Computed values

Calculations on a neutral Y vacancy in YPt2Sn in P63/mmc (Y-rich) with r2SCAN yield a formation enthalpy of 5.07 eV. With r2SCAN, we obtain for Sc10Ga3Sb3 in Amm2 a calculated band gap E<sub>g</sub> of 0.00 eV. Calculations on Sc3C in P-3m1 with r2SCAN+rVV10 yield a shear modulus of elasticity of 47 GPa and an E-modulus of 118 GPa. With r2SCAN+rVV10, we obtain for a neutral Ag vacancy in Ag2CdSnTe4 in I-42m (Ag-rich) a formation enthalpy of 0.27 eV. With r2SCAN, we obtain for CoNbO4 in I41md a magnetization M of 0.00 μ_B/atom. Calculations on a (112) slab of ZrNiAs in Pnma, orthorhombic (spin-unpolarized) with r2SCAN yield a work function φ of 4.15 eV. Calculations on Cu2WSe4 in I-42m with r2SCAN+rVV10 yield a calculated band gap E<sub>g</sub> of 1.39 eV. With r2SCAN, we obtain for Ti3N2 in Immm a shear modulus of elasticity of 133 GPa and an E-modulus of 331 GPa. With r2SCAN, we obtain for spinel Ni<sub>2</sub>CoO<sub>4</sub> in Fd-3m, cubic an atomic volume of 9.6 A^3/atom. With the study of doping limits (r2SCAN, against HSE06's band edges), we obtain for BaSr<sub>3</sub>Ti<sub>4</sub>O<sub>12</sub> in P4/mmm, tetragonal an n-type Fermi-level pinning position below the conduction band edge of -1.20 eV and a p-type Fermi level limit above E<sub>v</sub> of 1.16 eV. With PBEsol, we obtain for Ba<sub>8</sub>Sr<sub>7</sub>Bi<sub>8</sub>In<sub>8</sub>VO<sub>48</sub> in P1, triclinic a calculated band gap E<sub>g</sub> of 0.00 eV. Calculations on Al3O3N in R-3m with DD-RSH-CAM yield a calculated DD-RSH-CAM direct–fundamental gap difference E<sub>g</sub>,dir − E<sub>g</sub> of 0.00 eV. Calculations on the (20-21) surface of kotulskite (PdTe) in P63/mmc with LDA yield a work function φ of 4.94 eV. Calculations on the (01-12) surface of CoNiSi4 in R-3m (no spin) with r2SCAN yield a work function φ of 4.99 eV. With HSE06, we obtain for calcite (CaCO<sub>3</sub>) a calculated minimum direct energy gap of 7.32 eV. With r2SCAN+rVV10, we obtain for Ag<sub>3</sub>TeS in P-3, trigonal a magnetization M of 0.00 μ_B/atom. Calculations on SrCa<sub>3</sub>Cu in P2<sub>1</sub>/m, monoclinic with r2SCAN yield a maximum local magnetic moment of 0.06 Bohr magnetons, a magnetization of 0.00 T and a Fermi-level spin polarization magnitude of 0.00 %. With r2SCAN+rVV10, we obtain for YbRhSn in P-62m a formation energy per atom of -0.84 eV atom⁻¹. Calculations on AuCu3-type YTl3 in Pm-3m with r2SCAN yield an atomic volume of 26.5 A^3/atom. As measured, YTl3 (Pm-3m) has a volume of 25.63 Å³/atom (diffraction). With r2SCAN, we obtain for HfTiSb in Pnma, orthorhombic a formation energy per atom of -0.59 eV atom⁻¹. Calculations on InAl3As4 in P-43m with DD-r2SCANH with spin-orbit coupling yield a calculated band gap E<sub>g</sub> of 2.26 eV. Calculations on α-MnMoO<sub>4</sub> with r2SCAN+U+rVV10 yield an atomic volume of 14.2 A^3/atom. Experiment gives MnMoO4 (C2/m) a volume of 14.23 Å³/atom (diffraction). With r2SCAN+rVV10, we obtain for a (102) slab of Ag<sub>2</sub>HgSiSe<sub>4</sub> in I-4, tetragonal (atoms: as cut) an ionisation energy I at the semilocal level of 5.59 eV and a semilocal EA of 4.80 eV. With r2SCAN, we obtain for ScTaO<sub>4</sub> in I4<sub>1</sub>md, tetragonal a bulk modulus B of 213 GPa.